PET-OMat-S (machine-learned potential) gives ordered HgS0.5Te0.5 (space group P63mc, no. 186) (remark: without LO-TO splitting) a top zone-centre optical mode of 239 cm-1.

optB88-vdW predicts that Ta2LaCaO6 (space group Fm-3m, no. 225) has an electronic DOS in a window of about ±0.2 eV centered on the Fermi energy of 0.349 states/eV per atom.

PBE+D3(BJ) gives ordered MoS1.5Se0.5 (space group P3m1, no. 156) (P = 1.5 GPa) a calculated smallest valence-to-conduction band gap at the same k-point of 1.376 eV.

DFT-r2SCAN predicts that ZnMgY4S8 (space group F-43m, no. 216) (+1.5% [111] uniaxial strain) has an atomic volume of 24.3 Å3/atom.

DFT-PBE predicts that Cu2Mg Laves phase (P = 5 GPa) has an atomic volume of 13.8 Å3/atom. In the lab, Cu2Mg (Fd-3m) at ambient pressure shows a volume of 14.42 Å³/atom (diffraction).

PBEsol+D3(BJ) predicts that InLuLi2 (space group Fm-3m, no. 225) has an atomic volume of 17.6 Å3/atom.

DFT-PBEsol gives PdAgCo2 (space group P2/m, no. 10) (antiferromagnetic order between adjacent (100) planes) an electronic DOS in a window of about ±0.4 eV centered on the Fermi energy of 1.409 states/eV per atom, a maximum local spin moment of 1.815 Bohr magnetons and an energy difference ΔE relative to the calculation started from ferromagnetic (FM) order of 59.76 meV per Co atom.

DFT-r2SCAN predicts that TaVGe4 (space group Pmc21, no. 26) (-1% [001] uniaxial strain) has an electronic DOS in a window of about ±0.4 eV centered on the Fermi energy of 0.539 states/eV per atom, an elastic strain energy of 1.120 meV atom⁻¹ and a σ (uniaxial, tension positive) of -2.089 GPa.